Mo1 Ta2 W2 (#107)
functional: r²SCAN
lowest optical phonon at the zone centre (negative if imaginary): 94.67 cm⁻¹

Au1 F1 Ra1 Se1 (#129), -1.5% biaxial strain parallel to (110)
functional: GGA-PBEsol
volume: 22.3 Å³/atom

TlBiSe2 (R3m)
functional: HSE
remark: without LO-TO splitting
top optical phonon: 154 cm-1

lead dichloride (PbCl2) (#11)
functional: DSH
calculated band gap: 5.29 eV
lab value: PbCl2 (Pnma): band gap = 4.86 eV (probably a direct gap, at an unstated temperature, from optical spectra, on microcrystals embedded in NaCl)

zinc-blende ZnO
functional: r²SCAN
volume: 11.8 Å³/atom
lab value: ZnO (P63mc): volume = 11.80 Å³/atom (diffraction)

BaCa3Zn2 (P4mm)
functional: HSE
energy of formation: -0.11 eV/atom

Ba2CN2BrI (Cm), at 3 GPa
functional: GGA-PBEsol
remark: without LO-TO splitting
top optical phonon: 2012 cm-1

Mg1 O2 Sr1 (#152)
functional: MACE-MPA-0 (machine-learned potential)
lowest optical phonon at the zone centre (negative if imaginary): 52.66 cm⁻¹

As1 Ga7 Sb6 (#160)
functional: r²SCAN
density: 5.485 g/cm³
mean distance to the nearest neighbour: 2.609 Å
lattice constant a: 4.294 Å
lattice constant c: 73.57 Å
mean distance from the Ga site to its 4 nearest neighbours: 2.629 Å

Ba1 Mg2 S2 Se1 (#71)
functional: GGA-PBEsol
lowest optical phonon at the zone centre (negative if imaginary): 48.88 cm⁻¹
mean electronic relative permittivity: 5.541
long-wavelength refractive index (mean over directions): 2.354

In2 S1 Se2 (#44)
functional: GGA-PBEsol
volume: 27.7 Å³/atom

Al1 Cu1 Ta1 (#189)
functional: r2SCAN+rVV10
volume: 14.6 Å³/atom

Ta2AlC MAX phase (#194), -3% biaxial strain parallel to (11-20)
functional: GGA-PBEsol
volume: 13.6 Å³/atom

GeBi4Te7 (P-3m1), -2.4% uniaxial strain along [11-20], other dimensions held
functional: optB86b-vdW
calculated smallest direct gap: 0.347 eV
lab value: unstrained GeBi4Te7 (layered, alternating Bi2Te3 quintuple and GeBi2Te4 septuple layers, PbBi4Te7 type, P-3m1): band gap = 0.17 eV (single crystal, 23 K, ARPES)

S3 Si1 Tl1 (#162), (0001) biaxial strain, ε∥ = +1.5%, ε⊥ = 0
functional: HISS
calculated band gap: 1.06 eV

Ag2 Li1 Pd1 Zr8 (#139), strained +1.5% in shear between [100] and [001]
functional: r²SCAN
lowest optical phonon at the zone centre (negative if imaginary): 31.65 cm⁻¹